Calculations on the (001) surface of baddeleyite-type NbNO in P21/c (10.2 Å film) with PBE0@PBE yield a calculated lowest direct band-gap energy E_dir of 3.626 eV. As measured, NbNO (P21/c) has an optical gap of 2.1 eV (at an unstated temperature, on a film).